Simulation summary

PBEsol run on Cd4Zn2SSe5 [P3m1], neutral Cd vacancy (site 3 of 4), 36-atom supercell (remark: doubtful: the moment doesn't fit the electron count, so bands are partly filled on this k-mesh) finished: total spin magnetic moment of the cell = 0.634 Bohr magnetons, maximum atom-resolved spin moment = 0.060 Bohr magnetons
PBE run on ordered Al0.75In0.25N [P-43m], neutral N self-interstitial, 32-atom supercell finished: displacement d_max of the most displaced host atom = 0.709 Å
HSE06@PBE run on BiSbSe2Te [P2/m], 2D sheet, 2 ML finished: EA = 4.55 eV
PET-OMat-S+D3(BJ) (machine-learned potential) run on selenium [C2] finished: bulk modulus B0 = 25 GPa; vs observed: Se (phase not stated): bulk modulus = 9.1 GPa (measurement temperature between 1 and 300 K)
LDA run on PbSnO2 [P4mm], 2D sheet, 1 layer thick (remark: doubtful) finished: VBM depth below vacuum = 4.77 eV
r²SCAN run on Ti3Se4 [P63/m], neutral Ti vacancy, 28-atom supercell finished: electronic density of states near the Fermi level (within about 0.4 eV) = 0.594 states/eV per atom
PBEsol run on WMo5 [P2/m], (100) face, 10.8 Å thin film finished: work function φ = 4.08 eV
LDA run on Mo3S4Se2 [Cm] (remark: doubtful) finished: electron effective mass m* = 0.59 m₀
HSE06@PBE run on zinc-blende ZnSe [F-43m], (110) face, 8.0 Å thin film finished: VBM depth below vacuum = 6.37 eV; vs observed: ionisation energy = 6.82 eV ((110) face, photothreshold)
PET-OMAD-S (machine-learned potential) run on Y2ScIn3AlGaN8 [Cm] finished: bulk modulus B0 = 178 GPa
LDA run on Cd2SeS [P-4m2], neutral S-on-Se antisite (site 1 of 2), 24-atom cell finished: calculated HOMO-LUMO energy gap ΔEHL = 0.508 eV
SevenNet-l3i5 (machine-learned potential) run on In4Al4P4SbAs3 [Cm] finished: mean atomic volume = 25.7 A^3/atom
PBE run on RuCuAl4 [R-3m], (11-20) surface, 8.2 Å film finished: specific surface energy = 1.32 J/m²
PBEsol run on Cu2O [P42/nnm], Mn substituting for Cu, under -1.5% of biaxial strain in the (001) plane, 1 in 16 (remark: doubtful) finished: maximum atom-resolved spin moment = 3.175 Bohr magnetons
GFN1-xTB (tight binding) run on ordered Sn0.125Si0.875 [R3] finished: mean atomic volume = 20.5 A^3/atom
r²SCAN run on GaAl2N3 [P-3m1], neutral Al-on-N antisite defect (next to 6 Al), 24-atom supercell (remark: doubtful: the moment doesn't fit the electron count, so bands are partly filled on this k-mesh) finished: total spin magnetic moment of the cell = 0.625 Bohr magnetons, maximum atom-resolved spin moment = 0.110 Bohr magnetons
PBE run on Lu2InSbO6 [R3] finished: polycrystalline shear wave velocity = 2.552 km s⁻¹, elastic Debye temperature θD = 350.3 K
PW91 run on CoCu [P-6m2], (11-20) face, 4.9 Å thin film finished: magnetization M = 0.88 μB/atom
PBE run on SnGe2 [Imm2], (010) surface, 6.4 Å film, hydrogen-capped finished: VBM depth below vacuum = 4.72 eV
PBEsol run on willemite-II Si3N4 [I-43d], neutral N interstitial, 28-atom cell finished: total spin magnetic moment of the cell = 1 Bohr magnetons, maximum atom-resolved spin moment = 0.321 Bohr magnetons
PBEsol run on wurtzite Si0.5Ge0.5 [P63mc] finished: a-axis length = 3.901 Å, cell parameter along the c axis = 6.439 Å, density = 3.942 g/cm3, nearest-neighbor distance averaged over all atoms = 2.393 Å, d_min (non-H atoms only) = 2.393 Å
rev-vdW-DF2 run on rock-salt InN [Fm-3m], (001) surface, 7.0 Å film (remark: doubtful: it includes the strain energy of another functional's geometry) finished: specific surface energy = 0.94 J/m²
PBEsol run on gallium(III) arsenide [I-4m2], neutral As vacancy, -3% biaxial strain in the (001) plane, 32-atom supercell finished: mean outward displacement of first-shell atoms from the defect site = -0.437 Å, displacement d_max of the most displaced host atom = 0.600 Å
PBEsol run on TaWMoP3 [P3m1] finished: lowest zone-center optical phonon frequency (negative if imaginary) = 127.5 cm⁻¹
WC run on tetragonal lanthanum dicarbide [I4/mmm] (remark: doubtful: it includes the strain energy of another functional's geometry) finished: heat of formation = -0.16 eV/atom; vs observed: formation enthalpy = -17 kcal/mol (298 K)
r²SCAN run on ordered Zn0.5Cd0.5Rh2O4 [F-43m] finished: electron effective mass m* = 0.77 m₀
PBE0@PBE run on AgP2BiSe6 [R-3], sheet, 2 layers finished: EA = 3.43 eV
PBEsol run on Sn3SeS2O3, sheet finished: calculated Eg = 1.73 eV
vdW-DF-cx run on C40 TaSi2 [P6422], (0001) surface, 6.6 Å film finished: electronic density of states near the Fermi level (within about 0.2 eV) = 0.860 states/eV per atom
r2SCAN+D3(BJ) run on β-indium monoselenide [P63/mmc], 2D sheet, 1 layer thick finished: calculated Eg = 2.11 eV; vs observed: InSe (P63/mmc): band gap = 1.34 eV (as the energy of the lowest free exciton, at 17 K, by optical absorption, on a single crystal)
PBE run on ZrSi2 [Cmcm], (001) surface, 3.7 Å film finished: work function φ = 3.93 eV; vs observed: ZrSi2 (Cmcm): work function = 3.95 eV
PBEsol run on CdHg2S3 [P3m1], (11-20) surface, 6.2 Å film finished: VBM depth below vacuum = 5.61 eV